Computed values

TiNiCuAl [F-43m], -1% biaxial strain in the (001) plane by DFT-PBEsol -> volume 12.7 Å³/atom
Mg$_3$Te$_2$Cl$_2$ [I2$_1$3, no. 199] by PET-MAD-S 1.6 (machine-learned potential) -> bulk modulus 35 GPa
TiNbSi$_4$ [F222, no. 22] by DFT-PBEsol -> bulk modulus 170 GPa
B$_6$N$_2$P$_2$SbAs [P1, no. 1] by DFT-r2SCAN (remark: doubtful) -> hole mass (harmonic mean over directions) 0.447 m_e
Ca$_4$Bi$_6$O$_{13}$ [Amm2, no. 38], external pressure of 5 GPa by DFT-HSE06 -> lattice constant a 7.124 Å, lattice constant b 16.95 Å, lattice constant c 5.820 Å, density 7.665 g/cm³, mean distance to the nearest neighbour 2.126 Å, shortest distance from O to its first shell of neighbours 2.025 Å [measured: Ca4Bi6O13 (Amm2): a = 7.206 Å (X-ray diffraction, on the paper's own axes)]
Ca$_3$PbS$_4$ [P4/mmm, no. 123] by DFT-r2SCAN -> volume 24.1 Å³/atom
CsKNa$_2$S$_2$ [P4mm, no. 99] by DFT-r2SCAN -> hole mass (harmonic mean over directions) 1.454 m_e
Pb$_3$ZnS$_2$Se$_2$ [R3m, no. 160] by HISS -> theoretical band gap 1.21 eV
Sr$_2$Zn$_4$AlGaGe$_2$ [Amm2, no. 38] by DFT-PBEsol -> lowest optical phonon at the zone centre (negative if imaginary) 62.61 cm⁻¹
Y$_2$InP [R-3m, no. 166] by DFT-PBEsol -> resistivity at 300 K 53.4 μΩ cm
InSbSSe$_2$ [P3m1, no. 156] by PET-OMAD-S+D3(BJ) (machine-learned potential) -> lowest optical phonon at the zone centre (negative if imaginary) 47.97 cm⁻¹
SrSnS$_2$ [R-3m, no. 166] by PET-OMat-S (machine-learned potential) -> lowest optical phonon at the zone centre (negative if imaginary) 39.45 cm⁻¹
HP-clinoenstatite magnesium metasilicate, under biaxial strain of -0.75% in the (001) plane by PET-OMat-S (machine-learned potential) -> energy relative to the unstrained cell 0.704 meV/atom, mean in-plane stress, positive in tension -1.465 GPa
ordered Sc$_2$In$_{0.5}$Al$_{0.5}$ [P-6m2, no. 187] by DFT-PBEsol -> volume 21.5 Å³/atom
Mn$_2$OsC$_6$As$_6$ [P-31m, no. 162] by DFT-r2SCAN -> density 4.136 g/cm³, mean distance to the nearest neighbour 1.871 Å, lattice constant a 7.431 Å, lattice constant c 6.898 Å, mean distance from the Os site to its 6 nearest neighbours 1.996 Å
LuRhPtAu [Pmmm, no. 47] by DFT-r2SCAN (remark: without LO-TO splitting) -> highest zone-center phonon 170 cm-1